Computed values

* C₁₂H₈AgN₅O₃ (C2): DD-r2SCANH calculated energy gap 5.23 eV
* PS₃F (Pc), +3.6% biaxial strain in the (100) plane: HSE06+D3 calculated energy gap 3.40 eV
* C₆H₁₈Cl₄P₂Si (P2₁/c), at 0.5 GPa: TASK calculated energy gap 5.83 eV
* HfZrS₃Se (Cm): LDA calculated energy gap 0.61 eV
* sodium hexafluorotitanate (P3̄1m), on the lattice of Ag2TiF6: r2SCAN calculated energy gap 5.30 eV
* Ti₆Ga₂S (Fm3̄m): optB86b-vdW (remark: doubtful: the gap is so narrow that the bands may be crossed or inverted) calculated energy gap 0.13 eV
* C₁₀H₁₄FeN₄O₁₂ (P1̄), at 2 GPa: LDA (remark: doubtful: the gap is so narrow that the bands may be crossed or inverted) calculated energy gap 0.05 eV
* C40 titanium disilicide, +2% biaxial strain in the (10-10) plane, other dimensions held: HSE06 calculated energy gap 0.00 eV [measured: unstrained TiSi2 (Fddd): band gap = 0 eV (a metal, no gap)]
* NbPtS₂Se₂ (Pm), at 1 GPa: LDA calculated energy gap 0.00 eV
* ZnSnSe (P3m1): HSE06 calculated energy gap 0.00 eV
* ZnGaAlS₄ (I4̄), +2.4% biaxial strain in the (001) plane, other dimensions held: HSE06@PBE calculated energy gap 3.79 eV
* TiCrIrZn (F4̄3m), -3% uniaxial strain along [001], other dimensions held: PBEsol+DMFT calculated energy gap 0.00 eV
* chlorogermane (Cmc2₁), at 4 GPa: vdW-DF-C09 calculated energy gap 4.49 eV
* Hg₃CdS₄ (Amm2), on the lattice of Hg3ZnS4: SOGGA11 calculated energy gap 0.81 eV
* Fe₃Pt₂Ni₅ (P4/mmm): LDA calculated energy gap 0.00 eV
* Pb3ZrTi2O9 (P4/mmm), at 1.5 GPa: PBEsol calculated energy gap 1.61 eV
* Ti₂PtAl₃ (P6₃/mmc), +3% biaxial strain in the (0001) plane: HSE06 calculated energy gap 0.00 eV
* HgZn₄Se₂Te₃ (R3m): SCAN calculated energy gap 0.00 eV
* TiTeSe₂ (Pm), +1.2% uniaxial strain along [100]: HSE06+D3(BJ) calculated energy gap 0.00 eV
* RuPd₂NiSi₄ (Pm), -0.5% uniaxial strain along [010]: PBEsol calculated energy gap 0.00 eV
* Cs₃Rb₂CuBiSb (R3m): PBE0 calculated energy gap 1.83 eV
* Mn₈Ge (I4/mmm), +1.6% biaxial strain in the (001) plane, other dimensions held: PBEsol calculated energy gap 0.00 eV
* Y₂ScAlO₆ (R3̄): QSGW calculated energy gap 7.56 eV
* Ni₂CuIn₂ (P3m1): LDA calculated energy gap 0.00 eV